Simulation summary

Calculations on triclinic AgGaP2SeS5 in P1 with HSE06+D3 yield a computed band gap of 2.07 eV. With hybrid DFT (HSE06), we obtain for orthorhombic uranium trioxide (100) in P2_12_12_1 (5.2 Å thick) a computed band gap of 4.05 eV. Measurements on bulk UO3 (Pm-3m) find a band gap of 2.17 eV (experimental value quoted from Idriss). Calculations on monoclinic cobalt digermanide (100) in C2/m (3.6 Å thick) with hybrid DFT (HSE06) yield a computed band gap of 0.00 eV. In experiments on bulk CoGe2 (phase not stated), the band gap is 0 eV (metallic, no gap). Calculations on a (010)-oriented film of NbMo4 (slab thickness ca. 9 Å, Miller indices {110} referred to the underlying cubic lattice) with DFT (LDA) yield a computed band gap of 0.00 eV. Calculations on rhombohedral RuCo2PtAl4 (11-20) in R-3m (6.2 Å thick) with hybrid DFT (HSE06) yield a computed band gap of 0.00 eV. Calculations on monoclinic AlBiS2 (010) in P2/c (10.5 Å thick) with r2SCAN+SOC yield a computed band gap of 0.00 eV. With hybrid DFT (HSE06), we obtain for Ti3RhZn2 in P4mm a computed band gap of 0.00 eV. Calculations on hexagonal CsSnSb (11-20) in P6_3mc (6.7 Å thick) with hybrid DFT (HSE06) yield a computed band gap of 1.09 eV. Calculations on the (110) surface of ScZrN2 in P4/mmm (6.8 Å film) with DFT (PBEsol) yield a computed band gap of 0.00 eV. With DFT (r2SCAN), we obtain for Pb4SO7 in R3 a computed band gap of 0.00 eV. With hybrid DFT (HSE06), we obtain for hexagonal LaB2 in P6/mmm a computed band gap of 0.00 eV. Calculations on ZnIn2Se4 in P-42m with DD-RSH-CAM yield a computed band gap of 2.01 eV. As measured, ZnIn2Se4 (thiogallate, I-4) has a band gap of 1.74 eV (300 K, indirect, optical).